Calculated properties

## Ti₂MoCo₂Si₃ (Cmcm)
r2SCAN results
volume: 13.1 A^3/atom

## LaMnSi2 (Cmcm)
LDA results
net magnetization: 0.43 Bohr magnetons per atom
lab value: saturation moment per atom = 0.45 μB (powder, 4.2 K, magnetisation extrapolated to infinite field)